Computed values

Q: What does r2SCAN with spin-orbit coupling, by independent particles and with the shift to HSE06's gap, where absorption reaches 1 per μm give for As5 Br4 Ga5 H5 I1 (Cm, monoclinic) (gap: HSE06, wavelength: 589, thickness: 500) (remark: 0.35 eV above the gap)?
A: The optical absorption edge (taken at α = 1 μm⁻¹, SOC included) is 1.83 eV.

Task: estimate the r²SCAN result for a (1 3 1) slab of N4 Nb2 Y1 (Cmcm, orthorhombic).
Answer: surface energy γ 1.47 J m⁻²

Q: What does r2SCAN+rVV10 give for Hf1 Mg1 S3 (R-3, rhombohedral)?
A: The shear modulus G is 38 GPa and the elastic modulus is 99 GPa.

Task: estimate the r2SCAN+rVV10 result for Ge3 N4 (I-43d, cubic).
Answer: cell volume per atom 11.2 Å3/atom

Q: What does HSE06+D3 give for LiAlTe2 (I-42d)?
A: The net spin moment is 0.00 Bohr magnetons per atom.

Task: estimate the r²SCAN result for a (1 0 1) slab of Co1 O4 Ta1 (P-421m, tetragonal) (no spin).
Answer: surface energy γ 1.61 J m⁻²

Q: What does r2SCAN+U give for brannerite-type MgV2O6?
A: The cell volume per atom is 11.2 Å3/atom.
Measurements on it find a volume of 11.28 Å³/atom (diffraction).

Q: What does r2SCANh give for B2 Hg1 Se2 (P-3m1, trigonal)?
A: The cell volume per atom is 19.4 Å3/atom.

Q: What does r²SCAN give for the (10-10) surface of Sc4Hf2Tc3Al3 (P-3m1)?
A: The surface energy γ is 1.99 J m⁻².

Task: estimate the r²SCAN result for Au5Sb7 (P-3m1).
Answer: calculated density 10.24 g/cm^3, cohesive energy (E_coh) 2.86 eV/atom and Fermi-level density of states 0.394 per eV per atom

Task: estimate the HSE06 result for Cl2 Se2 Zn3 (P-4m2, tetragonal).
Answer: net spin moment 0.00 Bohr magnetons per atom

Task: estimate the Boltzmann transport with scattering in proportion to the density of states (r2SCAN's bands fitted to HSE06's, with spin-orbit coupling) result for ordered Sn0.75Ge0.25 (I-42d, tetragonal) (temperature: 300, bands: hse06, doping: 20).
Answer: S (n-type, 10²⁰ cm⁻³, 300 K, τ ∝ 1/DOS) -32 μV K⁻¹ and S (p = 10²⁰ cm⁻³, T = 300 K, τ⁻¹ ∝ DOS) 25 μV K⁻¹